First-principles data

Ba3O (space group P63/mcm) was studied in r2SCAN+rVV10, where its largest atomic moment equals 0.06 μB, its magnetisation equals 0.08 T and its size of the spin polarisation at Fermi level equals 20 %.
Within r2SCAN+U, CaFe$_{2}$Na$_{3}$O$_{12}$P$_{3}$ (space group C2/c) is found to have a largest atomic moment of 3.44 μB, a magnetisation of 0.00 T and a lead of parallel spins over the best other order of -4 meV per magnetic atom.
lead manganite (space group P6$_{3}$/mmc) was studied in r2SCAN+U, where its largest atomic moment equals 2.54 μB, its magnetisation equals 0.00 T and its lead of parallel spins over the best other order equals -53 meV per magnetic atom.
HfMg$_{9}$O$_{14}$V$_{3}$ (space group Pm) was studied in r2SCAN+U, where its largest atomic moment equals 2.19 μB, its magnetisation equals 0.00 T and its lead of parallel spins over the best other order equals -271 meV per magnetic atom.
Within r²SCAN, inverse Heusler Fe$_{2}$NiSi is found to have a largest atomic moment of 2.90 μB, a magnetisation of 1.42 T and a size of the spin polarisation at Fermi level of 20 %. Experiment gives Fe2NiSi (F-43m) a saturation moment per atom of 1.025 μB (inverse Heusler, Hg2CuTi type, SQUID magnetometry).
Within r²SCAN, MnNi$_{2}$S$_{3}$ (space group P6$_{3}$/mmc) is found to have a largest atomic moment of 4.15 μB, a magnetisation of 0.00 T and a lead of parallel spins over the best other order of -82 meV per magnetic atom.
MoBO₃ (space group #167) was studied in r2SCAN+U, where its largest atomic moment equals 1.82 μB, its magnetisation equals 0.00 T and its lead of parallel spins over the best other order equals -9 meV per magnetic atom.
Within r²SCAN, Fe3Ni2 (space group I4/mmm) is found to have a largest atomic moment of 2.96 μB, a magnetisation of 2.02 T, a size of the spin polarisation at Fermi level of 60 % and a lead of parallel spins over the best other order of 63 meV per magnetic atom. In experiments on Fe0.6Ni0.4 (alloy, Fm-3m), the ordered moment is 2.44 μB (polycrystal, for Fe, 298 K, disordered, neutron scattering). In experiments on Fe0.6Ni0.4 (alloy, L1_0, P4/mmm), the saturation magnetisation is 1.847 T (film).
B$_{48}$K$_{7}$Pu (space group Pm-3m) was studied in r²SCAN, where its largest atomic moment equals 4.71 μB, its magnetisation equals 0.00 T, its size of the spin polarisation at Fermi level equals 0.00 % and its lead of parallel spins over the best other order equals -9 meV per magnetic atom.
CdI2-type titanium(II) chloride (space group P-3m1) was studied in r2SCAN+rVV10 (remark: the magnetic order is undecided), where its largest atomic moment equals 1.41 μB and its magnetisation equals 0.00 T.
MgO$_{2}$V (space group P4/mmm) was studied in r2SCAN+U, where its largest atomic moment equals 2.18 μB, its magnetisation equals 0.00 T and its lead of parallel spins over the best other order equals -289 meV per magnetic atom.
δ-TiH2 (space group Fm-3m) was studied in r²SCAN (remark: the magnetic order is undecided), where its largest atomic moment equals 0.14 μB, its magnetisation equals 0.12 T, its size of the spin polarisation at Fermi level equals 11 % and its lead of parallel spins over the best other order equals 2 meV per magnetic atom.
Within r²SCAN, Zr7MnCo12ZnInSn6 (space group F-43m) (remark: the magnetic order is undecided) is found to have a largest atomic moment of 3.25 μB, a magnetisation of 0.00 T, a size of the spin polarisation at Fermi level of 0.00 % and a lead of parallel spins over the best other order of -2 meV per magnetic atom.
Within r²SCAN, Sc3TeSe (space group P63mc) (remark: the magnetic order is undecided) is found to have a largest atomic moment of 0.19 μB, a magnetisation of 0.00 T, a size of the spin polarisation at Fermi level of 0.00 % and a lead of parallel spins over the best other order of -1 meV per magnetic atom.
CrFe$_{2}$LiO$_{8}$V$_{2}$ (space group C222$_{1}$) was studied in r2SCAN+U, where its largest atomic moment equals 3.73 μB, its magnetisation equals 0.24 T and its lead of parallel spins over the best other order equals -159 meV per magnetic atom.
Within r2SCAN+U, Ni2PdO4 (space group Cmmm) is found to have a largest atomic moment of 1.68 μB, a magnetisation of 0.00 T and a lead of parallel spins over the best other order of -91 meV per magnetic atom.
Ca$_{4}$Mn$_{8}$Na$_{4}$Sb$_{5}$Sn$_{3}$ (space group P4mm) was studied in r²SCAN, where its largest atomic moment equals 4.13 μB, its magnetisation equals 0.00 T, its size of the spin polarisation at Fermi level equals 0.00 % and its lead of parallel spins over the best other order equals -227 meV per magnetic atom.
beta-chromium(III) oxyhydroxide (space group Pmn2$_{1}$) was studied in r2SCAN+U, where its largest atomic moment equals 2.41 μB, its magnetisation equals 0.00 T and its lead of parallel spins over the best other order equals -3 meV per magnetic atom.
Fe2CoNi (space group P2/m) was studied in r²SCAN, where its largest atomic moment equals 3.09 μB, its magnetisation equals 2.20 T, its size of the spin polarisation at Fermi level equals 30 % and its lead of parallel spins over the best other order equals 70 meV per magnetic atom.
Mn$_{2}$O$_{7}$Y$_{2}$ (space group Fd-3m) was studied in r2SCAN+U, where its largest atomic moment equals 2.71 μB, its magnetisation equals 0.57 T and its lead of parallel spins over the best other order equals 5 meV per magnetic atom. As measured, it has a saturation moment per atom of 0.4818 μB (powder, 5 K, magnetization versus field).
MgScCrS4 (space group Imma) was studied in r²SCAN, where its largest atomic moment equals 2.79 μB, its magnetisation equals 0.00 T and its lead of parallel spins over the best other order equals -5 meV per magnetic atom.
CoCuO$_{2}$ (space group P4$_{2}$/mmc) was studied in r2SCAN+U, where its largest atomic moment equals 2.43 μB, its magnetisation equals 0.00 T and its lead of parallel spins over the best other order equals -36 meV per magnetic atom.
Al$_{3}$FeN$_{4}$ (space group P6$_{3}$mc) was studied in GGA-PBEsol, where its largest atomic moment equals 3.36 μB, its magnetisation equals 0.00 T and its lead of parallel spins over the best other order equals -73 meV per magnetic atom.
Within r2SCAN+U, GeMnO$_{5}$Ti (space group P-1) is found to have a largest atomic moment of 4.14 μB, a magnetisation of 0.00 T and a lead of parallel spins over the best other order of -7 meV per magnetic atom.
Within r2SCAN+U+rVV10, O$_{4}$VW (space group Pc) is found to have a largest atomic moment of 1.59 μB and a magnetisation of 0.54 T.
Ba$_{3}$O$_{6}$RuSc (space group R-3c) was studied in r²SCAN (remark: the magnetic order is undecided), where its largest atomic moment equals 0.63 μB, its magnetisation equals 0.07 T and its lead of parallel spins over the best other order equals 1 meV per magnetic atom.
Mn3Co8Si5 (space group Pm-3m) was studied in r²SCAN, where its largest atomic moment equals 3.19 μB, its magnetisation equals 1.15 T, its size of the spin polarisation at Fermi level equals 100 % and its lead of parallel spins over the best other order equals 90 meV per magnetic atom.
K$_{2}$O$_{9}$U$_{3}$ (space group P-3m1) was studied in r²SCAN (remark: the magnetic order is undecided), where its largest atomic moment equals 0.91 μB, its magnetisation equals 0.00 T, its size of the spin polarisation at Fermi level equals 0.00 % and its lead of parallel spins over the best other order equals -6 meV per magnetic atom.
Cr$_{3}$CsNi$_{2}$O$_{12}$Tl (space group P2$_{1}$3) was studied in r2SCAN+U (remark: the magnetic order is undecided), where its largest atomic moment equals 1.70 μB, its magnetisation equals 0.00 T and its lead of parallel spins over the best other order equals -2 meV per magnetic atom.
Within r2SCAN+U, nickel(II) tellurite (space group R-3) is found to have a largest atomic moment of 1.70 μB, a magnetisation of 0.00 T and a lead of parallel spins over the best other order of -9 meV per magnetic atom. Measurements on NiTeO3 (Pnma) find an ordered moment of 1.88 μB (for Ni, along b, 2.5 K, neutron powder diffraction).
O$_{12}$Pb$_{4}$Ti$_{3}$V (space group I4mm) was studied in r²SCAN (remark: the magnetic order is undecided), where its largest atomic moment equals 0.68 μB, its magnetisation equals 0.00 T and its lead of parallel spins over the best other order equals 0.0 meV per magnetic atom.
Within r2SCAN+U, CsNiO2 (space group P1) is found to have a largest atomic moment of 1.78 μB, a magnetisation of 0.03 T and a lead of parallel spins over the best other order of -79.3 meV per magnetic atom.